Simulation summary

SnSiO4 (space group P-421m), Ti substituting for Sn, 1 in 4 by WC (remark: doubtful: it includes the strain energy of another functional's geometry) → substitution energy E_sub -5.02 eV
cubic perovskite SrTaO3 (space group Pm-3m) by DFT-r2SCAN → a 4.031 angstrom [experimental value: SrTaO3 (Pm-3m): a = 4.05 Å (film, 74 nm, FFT of cross-sectional TEM image)]
CrPCl (space group P3m1), isolated sheet, 4-layer stack by rev-vdW-DF2 (remark: doubtful) → vacuum work function 6.35 eV
BaAgO₂, slab cut parallel to the (001) plane, thickness: approx. 9 Å, indexing: ordered cell, substitution: Mg for outermost Ba by PBE+D3(BJ) → IP 5.09 eV
Na2Re2AsP (space group P4mm), neutral Re vacancy, under +3% of biaxial strain in the (001) plane, 24-atom cell, from the pure elements by DFT-PBEsol (remark: doubtful: it includes the strain energy of another functional's geometry) → ΔEf -0.21 eV
carbon dioxide (space group P3₁21), Ga dopant on a C site (Ga_C), sublattice concentration 1/9 by DFT-PBEsol → net spin magnetisation per cell 0.959 μB, largest on-site spin moment 0.117 μB
ordered Mg₀.₅Zn₀.₅O (space group P3m1), neutral interstitial H (Hᵢ), -1.5% biaxial (0001) strain, 36-atom supercell, elemental reference states by PET-OMat-S (machine-learned potential) → ΔEf 1.39 eV
FeB-type MnB (space group Pnma), (001) surface, 6.1 Å film by rev-vdW-DF2 → DOS near EF (about ±0.2 eV) 0.773 states/eV per atom, near-EF spin polarization 25.67 %, largest on-site spin moment 2.238 μB
ordered W₀.₃₇₅Mo₀.₆₂₅N (space group Cm) by DFT-PBE → DOS near EF (about ±0.4 eV) 0.402 states/eV per atom
vacancy-ordered double perovskite Cs2SnCl6 (space group Fm-3m) by DFT-PBEsol → relative permittivity εr (electronic contribution, averaged over directions) 2.977, mean long-wavelength refractive index 1.725, double refraction (ne − no) 0.000 [experimental value: refractive index = 1.672 (cubic, at 589 nm)]
Ga₃PAsSb (space group P3m1), neutral Ga-site vacancy (V_Ga) (next to 3 As and 1 Sb), 24-atom simulation cell, with respect to the elemental phases by PBEsol+D3 (remark: doubtful: it includes the strain energy of another functional's geometry) → ΔEf 2.79 eV
ScCd₃ (space group P6₃/mmc), (0001) facet, 9.8 Å thick film by DFT-PBEsol (remark: doubtful) → DOS near EF (about ±0.2 eV) 0.693 states/eV per atom
2H-MoS2 (space group P63/mmc), As substituting for S, under +3.6% of biaxial strain in the (0001) plane, 1 in 16 by PBE+D3(BJ) → a 3.261 angstrom, lattice parameter c 11.78 angstrom, average distance from the impurity site to the 3 nearest atoms 2.542 angstrom, relative change in volume per atom -1.187 %
copper indium oxide (space group P3m1), (112̄0) facet, 3.4 Å thick film by DFT-PBEsol → avg. NN distance rNN 1.946 angstrom, z_max − z_min of the slab's atomic positions 2.223 angstrom, closest atom–atom distance 1.868 angstrom
Hf3TaNb2C6 (space group P-3m1), neutral O interstitial, 36-atom cell, from the pure elements by SevenNet-0 (machine-learned potential) → ΔEf -0.34 eV
ordered Ge₀.₅SiSn₀.₅C (space group P3m1), neutral Ge-site vacancy (V_Ge) (site 2 of 2), 48-atom simulation cell by DFT-PBE → DOS near EF (about ±0.4 eV) 0.092 states/eV per atom